Simulation summary

At the DFT-r2SCAN level, orthorhombic ordered AlP₀.₅Sb₀.₅ (space group Pmc2₁) (remark: doubtful) shows a static dielectric constant of 10.9. According to DFT-PBEsol, orthorhombic MgS₂ (space group Pnnm) has a static dielectric constant of 9.0. At the r2SCAN+D3(BJ)-ATM level, alpha-divanadium pentoxide (space group Pmmn) (+2.25% shear, axes [010] and [100]) shows a static dielectric constant of 17.3. Experiment gives unstrained V2O5 (Pmmn) a static permittivity of 13.84. At the DFT-r2SCAN level, tetragonal BiAgF₄ (space group P4/mmm) (remark: doubtful: two programs disagree under PBEsol) shows a static dielectric constant of 52.3. According to DFT-PBEsol, orthorhombic ordered Mg₀.₇₅Cd₀.₂₅Se (space group Cmmm) (remark: doubtful) has a static dielectric constant of 21.5. At the DFT-PBEsol level, Mg3Se2Te (space group Imm2) shows a static dielectric constant of 7.6. According to DFT-PBEsol, tetragonal ScBiO₂S (space group P4mm) has a static dielectric constant of 78.2. At the DFT-PBEsol level, orthorhombic lanthanum orthotantalate (space group Cmc2₁) (-2.4% equibiaxial strain in (010)) shows a static dielectric constant of 40.8. As measured, unstrained LaTaO4 (monoclinic P21/c) has a static permittivity of 21.2 (ceramic, 300 K, infrared reflectivity fit). According to r2SCAN+D3(BJ)-ATM, orthorhombic PtSrO₃ (space group Cmcm) has a static dielectric constant of 11.7. At the DFT-r2SCAN level, tetragonal TlLi₂I₃ (space group P4̄m2) (pressurized to 3 GPa) shows a static dielectric constant of 10.0. According to DFT-r2SCAN, rock-salt silver monochloride (space group Fm3̄m) (uniaxial [111] strain of -1.6%) has a static dielectric constant of 10.9. When unstrained AgCl (rock salt, Fm-3m) is measured, the static permittivity is 11.5. At the DFT-r2SCAN level, orthorhombic Sn₂Ba₃O₇ (space group Cmmm) (+1% equibiaxial strain in (001)) shows a static dielectric constant of 22.2. At the DFT-PBEsol level, cubic indium orthoniobate (space group F4̄3m) (in the YNbO₄ lattice) shows a static dielectric constant of 4.5. According to DFT-PBEsol, rhombohedral SrLi₄As₂ (space group R3̄m) has a static dielectric constant of 16.8. According to DFT-r2SCAN, monoclinic Na₂SiGeH₆ (space group Pm) has a static dielectric constant of 9.0. At the DFT-PBEsol level, Sr2SnO2SeS (space group Cm) (-0.5% biaxial strain in the (100) plane) shows a static dielectric constant of 17.2. According to DFT-PBEsol, tetragonal ZrHfGe₂O₈ (space group I4̄m2) (-3% equibiaxial strain in (100)) has a static dielectric constant of 13.5. According to DFT-PBEsol, Li2TlCl3 (space group Immm) has a static dielectric constant of 19.3. At the DFT-PBEsol level, monoclinic SbVO₄ (space group C2) (remark: doubtful: two programs disagree under PBEsol) shows a static dielectric constant of 17.6. At the DFT-PBEsol level, orthorhombic Zn₃Se₂Te (space group Imm2) (remark: doubtful) shows a static dielectric constant of 11.0. At the DFT-PBEsol level, orthorhombic Cd₄ZnS₂Se₃ (space group Imm2) (remark: doubtful) shows a static dielectric constant of 10.8. According to r2SCAN+D3(BJ), rhombohedral ordered AlP₀.₆Sb₀.₄ (space group R3m) (remark: doubtful) has a static dielectric constant of 10.5. At the DFT-PBEsol level, rhombohedral Lu₂OSeF₂ (space group R3̄m) (biaxially strained by +2% in the (112̄0) plane, cell otherwise fixed) shows a static dielectric constant of 18.1. According to DFT-PBEsol, tetragonal Zn₂AcPN₄ (space group I4̄2m) (+0.75% equibiaxial strain in (100)) has a static dielectric constant of 17.0. At the DFT-r2SCAN level, Rb2Ag2TiSe4 (space group C222) (on the lattice of K2Ag2TiSe4) shows a static dielectric constant of 8.7. At the DFT-r2SCAN level, tetragonal BeCsAs (space group P4/nmm) (remark: doubtful) shows a static dielectric constant of 12.8. At the DFT-PBEsol level, monoclinic InNaRb₂Cl₄ (space group P2/m) shows a static dielectric constant of 10.6. According to DFT-r2SCAN, Ba4Hf3O10 (space group I4/mmm) (at 8 GPa) has a static dielectric constant of 26.1. At the r2SCAN+D4 level, tetragonal TlLi₂PO₄ (space group I4̄2m) shows a static dielectric constant of 12.5. At the DFT-PBEsol level, hexagonal Ga2S3 (space group P61) shows a static dielectric constant of 10.4. As measured, Ga2S3 (γ, F-43m) has a static permittivity of 7.5 (298 K, infrared reflectivity). According to DFT-PBEsol, BaMgZrSe4 (space group P4/nbm) (+0.8% biaxial strain in the (001) plane) has a static dielectric constant of 8.5. According to DFT-PBEsol, rhombohedral Zn₂CdMgS₄ (space group R3m) has a static dielectric constant of 8.8.